DFT results

- Cs4BeP2 (R-3m): r2SCAN+rVV10 rise of pressure for each kelvin at fixed volume and 300 K by r2SCAN 1.27 MPa/K, adiabatic warming under pressure at 300 K by r2SCAN with dispersion forces 24.1 K/GPa
- LiAlCl4 (I-4): r2SCAN volume 27 Å³ per atom [experiment: LiAlCl4 (P21/c): volume 24.63 Å³/atom (diffraction)]
- TlNb3S6 (P-62m): r2SCAN volume 24 Å³ per atom
- Ac4Bi3Po (R-3m): r2SCAN+rVV10 density 8.98 g/cm³, energy above competing phases 10 meV/atom, cohesive energy 4.53 eV/atom, states at Fermi level 0.29 per eV per atom
- ZrTiO4 (I-4m2): r2SCAN energy of formation -3.5 eV per atom [experiment: ZrTiO4 (alloy, Pbcn): formation enthalpy -2024 kJ/mol (298.15 K, oxide-melt solution calorimetry)]
- triclinic Ag2Mo2O7: r2SCAN with independent particles and HSE06's gap electronic permittivity by independent particles 5.58, Abbe number 12.3, spread of the onset of absorption between polarisations 0.19 eV, limiting solar efficiency of a film 500 nm thick 2.8 %, absorption coefficient at 589 nm 0.00 per μm
- CoP3 skutterudite: r2SCAN energy of formation -0.5 eV per atom [experiment: formation enthalpy -65 kcal/mol (298 K)]
- La2Cd3Sn3O12 (P1): r2SCAN, averaged at 300 K mean hole mass 1.74 mₑ
- Li5NCl2 (P-3m1): r2SCAN electronic permittivity 3.37, lowest optical vibration 100 cm⁻¹, highest vibration at Γ, with the longitudinal shift 705 cm⁻¹, polar coupling factor 1/ε∞ − 1/ε0 0.195
- SrCu2P4 (I4/mmm): r2SCAN highest vibration at Γ, without the longitudinal shift 490 cm⁻¹, lowest optical vibration 65 cm⁻¹, frequency of Sr in step with its own copies 76 cm⁻¹
- β-NaGaO2: HSE06 energy of formation -1.9 eV per atom
- Rb2PdO2 (Immm): HSE06 calculated least direct gap 3.05 eV
- Y2CdS4 thiospinel, temperature: 300, mass of: Cd, mass: 24.3: Boltzmann equation in r2SCAN, with Cd's mass set to 24.3 mean lattice thermal conductivity at 300 K by the Boltzmann equation in r2SCAN, with one element's mass changed 7.09 W/(m K), lattice thermal conductivity in its best direction at 300 K by the Boltzmann equation in r2SCAN, with one element's mass changed 7.09 W/(m K), lattice thermal conductivity in its worst direction at 300 K by the Boltzmann equation in r2SCAN, with one element's mass changed 7.09 W/(m K), ratio of the best direction's lattice thermal conductivity to the worst's at 300 K by the Boltzmann equation in r2SCAN, with one element's mass changed 1.00, mean lattice thermal conductivity with one isotope of each element at 300 K by the Boltzmann equation in r2SCAN, with one element's mass changed 7.11 W/(m K), mean width of the phonons, as a share of their frequency, at 300 K by the Boltzmann equation in r2SCAN, with one element's mass changed 1.4 %
- CaThAs2 (R-3m): r2SCAN+rVV10 energy of formation -1.6 eV per atom
- Na4Ga7N6 (P3m1): r2SCAN volume 16 Å³ per atom
- ScNiP (F-43m): HSE06 calculated least direct gap 1.70 eV
- NaCaN (P4/nmm): r2SCAN electronic permittivity 5.86, lowest optical vibration at Γ 70 cm⁻¹, highest vibration at Γ, with the longitudinal shift 516 cm⁻¹, mean frequency of the polar vibrations 76 cm⁻¹
- ZnH4C4O4 (C2): r2SCAN mean screening shift of C 1s 1.77 eV
- K2Na2BaSb2 (R-3m), element: Ba: r2SCAN+rVV10 lowest frequency by r2SCAN with dispersion forces among the optical phonons at the zone's centre and the waves that double the cell 16 cm⁻¹
- RbP4N7 (Pnma): r2SCAN calculated band gap 4.4 eV
- B2SeS (P3m1): r2SCAN net moment 0.0 μB per atom
- wurtzite LiF (P6_3mc): r2SCAN hydrostatic piezoelectric coefficient 4.7 pC/N, least principal strain coefficient in a field along the polar axis -13.1 pC/N, largest piezoelectric shear coefficient 36.0 pC/N, largest coupling of a shear thickness vibration 34.1 %
- K2PbSnO3 (R3m): r2SCAN with spin-orbit coupling spin splitting at the valence edge in r2SCAN 28 meV, Rashba coefficient of the valence edge in r2SCAN 0.66 eV Å, share of the valence edge's spins on one axis in r2SCAN 50 %, spin splitting at the conduction edge in r2SCAN 17 meV, Rashba coefficient of the conduction edge in r2SCAN 0.52 eV Å
- Th3RhAl3Si2 (P-62m): PBEsol resistivity at 300 K 50 μΩ cm
- KMoAsO6 (P312): r2SCAN net moment 0.0 μB per atom
- Ti3AuN (Pm-3m): r2SCAN+rVV10 volume 14 Å³ per atom
- PbMgSe2 (R-3m): r2SCAN electronic permittivity 9.31, lowest optical vibration 59 cm⁻¹, highest vibration at Γ, with the longitudinal shift 275 cm⁻¹, total width of the hyperbolic ranges 161 cm⁻¹
- TlBa2Ta3O10 (P4/mmm): r2SCAN volume 15 Å³ per atom
- LuAl3C3 (P63/mmc): r2SCAN+rVV10 net moment 0.0 μB per atom
- RbGaBr3 (P2_1/c): r2SCAN+rVV10 volume 35 Å³ per atom
- In5P3S2Br2 (Imm2): HSE06 calculated band gap 1.9 eV
- VMnGe (F-43m): r2SCAN spin polarisation of the current -8 %, lowest plasma frequency of any direction 4.12 eV, highest plasma frequency of any direction 4.12 eV, resistivity times mean free path 13.1 10⁻¹⁶ Ω m², resistivity times mean free path, along the best axis 13.1 10⁻¹⁶ Ω m², resistivity times mean free path, along the worst axis 13.1 10⁻¹⁶ Ω m²